{"formula": "LaCuPdSb2", "sg": "Cmme", "case": "Bi substituting for Sb (4-fold site), 1 in 12", "xc": "DFT-HSE06", "substitution energy E_sub [eV]": 0.29}
{"formula": "orthorhombic MgSc3Pt2", "sg": "Pmc2_1", "case": "Hf on the Sc site (site 1 of 3), substituted fraction x = 1/12", "xc": "DFT-PBEsol", "mean density of states in a window of roughly ±0.4 eV centred on EF [states/eV per atom]": 0.799}
{"formula": "Pd5SnSe", "sg": "P4/mmm", "case": "neutral Pd vacancy (11-fold site), 28-atom cell", "xc": "DFT-r2SCAN", "mean density of states in a window of roughly ±0.4 eV centred on EF [states/eV per atom]": 0.517}
{"formula": "kesterite-type Cu2ZnGeS4", "case": "B on the Ge site, substituted fraction x = 1/4", "xc": "r²SCAN-L", "remark": "doubtful: the moment doesn't fit the electron count, so bands are partly filled on this k-mesh", "total spin moment per cell [μ_B]": 0.772, "largest local magnetic moment (spin contribution) [μ_B]": 0.091}
{"formula": "tetragonal Y2Pd4ZnSi3", "sg": "P-4m2", "case": "neutral Y self-interstitial, pure-element reservoirs, 30-atom supercell", "xc": "optPBE-vdW", "remark": "doubtful: it includes the strain energy of another functional's geometry", "formation energy [eV]": 3.58}
{"formula": "GaAlSe3", "sg": "C2/m", "case": "sheet, 1 layer", "xc": "HSEsol", "ionisation energy [eV]": 6.91}
{"formula": "trigonal SbSe2", "sg": "P-3m1", "case": "ultrathin sheet, 3 layers thick", "xc": "rev-vdW-DF2", "mean density of states in a window of roughly ±0.2 eV centred on EF [states/eV per atom]": 0.608}
{"formula": "monoclinic AlGaS2Se", "sg": "Cc", "xc": "r²SCAN-L", "mean atomic volume [A^3/atom]": 24.5}
{"formula": "tetragonal Sc4WRu5", "sg": "P4/mmm", "xc": "HISS", "theoretical Eg [eV]": 0.00}
{"formula": "monoclinic Cr2Hf2C3(0 0 1) surface", "sg": "C2/m", "case": "4.8 Å slab", "xc": "DFT-r2SCAN", "remark": "doubtful", "work function φ [eV]": 4.08}
{"formula": "rhombohedral Li2TiTeO6", "sg": "R3", "case": "Zr on the Ti site, substituted fraction x = 1/4", "xc": "DFT-r2SCAN", "cell parameter a [Å]": 5.078, "lattice constant c [Å]": 13.53, "⟨dNN⟩ (dopant site, 6-fold coordination) [Å]": 2.065, "relative change in volume per atom [%]": 2.273}
{"formula": "tetragonal MnFe2Pt2Ni5", "sg": "P4mm", "case": "Ga on the Ni site (site 5 of 5), 5% Ga substitution", "xc": "DFT-r2SCAN", "mean density of states in a window of roughly ±0.4 eV centred on EF [states/eV per atom]": 0.824, "spin polarization ratio near the Fermi energy [%]": -53.30, "total spin moment per cell [μ_B]": 53.05, "largest local magnetic moment (spin contribution) [μ_B]": 3.600}
{"formula": "tetragonal Rb4OBr2", "sg": "I4/mmm", "xc": "DFT-PBEsol", "mean atomic volume [A^3/atom]": 35.6, "measured": "volume 36.52 Å³/atom (diffraction)"}
{"formula": "Mn2FeNi", "sg": "P4/mmm", "case": "Cu substituting for Fe, 1 in 8", "xc": "DFT-r2SCAN", "remark": "doubtful", "substitution energy E_sub [eV]": -0.05}
{"formula": "orthorhombic ScCoRhSn", "sg": "Pmmm", "xc": "DFT-HSE06", "theoretical Eg [eV]": 0.00}
{"formula": "trigonal Pt4SSe7", "sg": "P3m1", "case": "neutral H interstitial, 36-site supercell", "xc": "r²SCAN+D3(BJ)", "maximum atomic displacement in the host lattice [Å]": 0.399}
{"formula": "monoclinic Na2AgI3", "sg": "C2/m", "xc": "MACE-MPA-0 (machine-learned potential)", "Hill-averaged shear modulus GH [GPa]": 7.60, "VRH-averaged elastic modulus E [GPa]": 20.03, "Poisson's ratio νH in the Hill approximation": 0.318, "longitudinal wave speed cL in a polycrystal [km/s]": 2.515, "speed of sound (shear waves, polycrystal) [km/s]": 1.300, "θD from elastic constants [K]": 135.2}
{"formula": "monoclinic Al6P5Sb(1 0 0) surface", "sg": "C2", "case": "17.7 Å slab", "xc": "r²SCAN+D3(BJ)", "electron affinity χ [eV]": 4.39}
{"formula": "tetragonal SrAg6As2", "sg": "P4/mmm", "case": "Zn on the Ag site (site 1 of 3), substituted fraction x = 1/24", "xc": "DFT-PBEsol", "substitution energy E_sub [eV]": -0.16}
{"formula": "monoclinic NaSbS2(0 0 1) surface", "sg": "C2/c", "case": "11.3 Å slab", "xc": "PBEsol+D3", "remark": "doubtful: it includes the strain energy of another functional's geometry", "surface energy per unit area [J m⁻²]": 0.44}
{"formula": "InSb3Te6", "sg": "Pm", "xc": "r²SCAN+D3(BJ)", "average distance from In to its 6 nearest neighbors [Å]": 3.018, "average distance from Sb to its 6 nearest neighbors [Å]": 3.076}
{"formula": "cubic HfRuSb", "sg": "F-43m", "xc": "r²SCAN+SOC", "mean density of states in a window of roughly ±0.2 eV centred on EF [states/eV per atom]": 1.168, "average band velocity magnitude at EF [10⁵ m/s]": 3.033}
{"formula": "orthorhombic TaCuGe", "sg": "Pnma", "case": "neutral Ta vacancy defect, 24-site supercell", "xc": "DFT-r2SCAN", "mean density of states in a window of roughly ±0.4 eV centred on EF [states/eV per atom]": 0.330}
{"formula": "tetragonal Mn2Ga3(1 1 0) surface", "sg": "P4/m", "case": "8.5 Å slab", "xc": "HISS", "remark": "doubtful: it includes the strain energy of another functional's geometry", "surface energy per unit area [J m⁻²]": 0.88}
{"formula": "tetragonal Pt4Cu3(1 0 0) surface", "sg": "I4/mmm", "case": "6.8 Å slab", "xc": "DFT-PBEsol", "work function φ [eV]": 5.05}
{"formula": "baddeleyite-type TiO2", "case": "W on the Ti site, substituted fraction x = 1/8", "xc": "WC", "total spin moment per cell [μ_B]": 1.905, "largest local magnetic moment (spin contribution) [μ_B]": 0.605}
{"formula": "SrCuInS3", "sg": "Cmcm", "case": "Te substituting for S (6-fold site), 1 in 18", "xc": "RS-DDH", "theoretical largest gap near EF [eV]": 1.348, "theoretical HOMO-LUMO gap [eV]": 1.348}
{"formula": "HfZrSSe3", "sg": "Cm", "case": "sheet, 2 layers", "xc": "r²SCAN+D3(BJ)", "cleavage energy Ecl [J m⁻²]": 0.35}
{"formula": "monoclinic YPdGe2", "sg": "P2_1/m", "xc": "DFT-r2SCAN", "mean density of states in a window of roughly ±0.4 eV centred on EF [states/eV per atom]": 0.322}
{"formula": "ScCrS3", "sg": "R-3", "case": "Ca substituting for Sc, 1 in 6", "xc": "v2-sregTM", "total spin moment per cell [μ_B]": 17.07, "largest local magnetic moment (spin contribution) [μ_B]": 2.857}
{"formula": "orthorhombic Cd3HgS3Se", "sg": "Amm2", "case": "Te on the Se site, substituted fraction x = 1/4", "xc": "CAM-B3LYP", "theoretical largest gap near EF [eV]": 3.642, "theoretical HOMO-LUMO gap [eV]": 3.642}
{"formula": "tetragonal RuO2(1 0 0) surface", "sg": "P4_2/mnm", "case": "8.9 Å slab", "xc": "DFT-r2SCAN", "work function φ [eV]": 5.78, "measured": "RuO2 (P42/mnm): work function 5 eV"}